Formula & Symmetry & Theory & Remark & V/N [Å³/atom] & expt. \\
\hline
Nb2C & P-3m1 & r2SCAN & - & 14.1 & - \\
TmFe4Si2 & P4_2/mnm, no. 136 & MACE-MPA-0 (machine-learned potential) & - & 13.4 & - \\
LaCoN3 & C2/m & PBEsol & - & 15.3 & - \\
LaAuPH & P3m1 & r2SCAN & - & 17.8 & - \\
TiGa$_{2}$F$_{8}$ & C2/m, #12 & HSE06 & - & 13.7 & - \\
Sr$_{4}$CaO$_{5}$ & I4/m, #87 & HSE06 & - & 16.5 & - \\
AuCu$_{2}$Sn$_{3}$ & P$\bar{3}$m1, #164 & r2SCAN & - & 20.0 & - \\
FeTaO$_{4}$ & C2/m, #12 & r2SCAN & - & 12.8 & - \\
BaSr$_{2}$LaIn$_{4}$ & I4/mmm, #139 & HSEsol & - & 32.9 & - \\
AuF$_{2}$ & Cmce, #64 & BEEF-vdW & doubtful: it relaxed to a cell whose proportions differ from the given one's by over 8% & 18.1 & - \\
MgGa & P$\bar{6}$m2, #187 & PBEsol & - & 19.2 & MgGa (I41/a): volume = 19.16 Å³/atom (diffraction) \\
SrS$_{6}$ & C2/c, #15 & r2SCAN & doubtful & 27.0 & - \\
K4HfTi3S8 & R-3m & PBEsol & - & 20.2 & - \\
CsThS$_{2}$F & P2$_{1}$/m, #11 & PET-MAD-S 1.6 (machine-learned potential) & - & 32.0 & - \\
Na$_{3}$AuO$_{2}$ & P4$_{2}$/mnm, #136 & PBEsol & - & 17.8 & volume = 17.97 Å³/atom (diffraction) \\
Cd3S2Te & P63mc & PBEsol & - & 27.6 & - \\
ScGaIn6Al2N10 & C2 & HSE12s & - & 13.6 & - \\
Ge2Sb3O10 & C2/m & SevenNet-l3i5 (machine-learned potential) & - & 12.4 & - \\
Ag$_{3}$InGa$_{2}$Se$_{6}$ & C2/m, #12 & SG4 & - & 20.2 & - \\
YAl$_{5}$N$_{6}$ & P2/m, #10 & PET-MAD-S 1.6 (machine-learned potential) & - & 9.3 & - \\
Rb$_{2}$PdH$_{2}$ & I4/mmm, #139 & r2SCAN+rVV10+SOC & - & 22.8 & - \\
HfSn$_{3}$S$_{4}$Se$_{2}$Te$_{2}$ & Cm, #8 & rev-vdW-DF2 & - & 26.5 & - \\
ScPt$_{3}$Al$_{2}$ & P6$_{3}$/mmc, #194 & r2SCAN & - & 15.9 & - \\
Y$_{4}$Si$_{5}$Ge & C2/m, #12 & PET-OMAD-S (machine-learned potential) & - & 19.7 & - \\
V$_{6}$AlSn & Pm$\bar{3}$, #200 & HISS & - & 13.9 & - \\
LiLaTe$_{2}$ & R$\bar{3}$m, #166 & PBEsol & - & 30.3 & - \\
Mg$_{4}$SbAsN & Cmcm, #63 & r2SCAN & - & 18.0 & - \\
Hf$_{2}$Te$_{3}$Se$_{5}$ & Pm, #6 & PBEsol & - & 26.2 & - \\
CaPb4Te5 & I4/m & PBEsol & - & 33.1 & - \\
Na$_{2}$LaSbTe$_{4}$ & P2/m, #10 & r2SCAN+D3(BJ)-ATM & - & 32.7 & - \\
Ca$_{3}$V$_{2}$O$_{8}$ & C2/m, #12 & PBEsol & - & 12.8 & - \\
SnPtTeS$_{3}$ & P1, #1 & rev-vdW-DF2 & - & 23.0 & - \\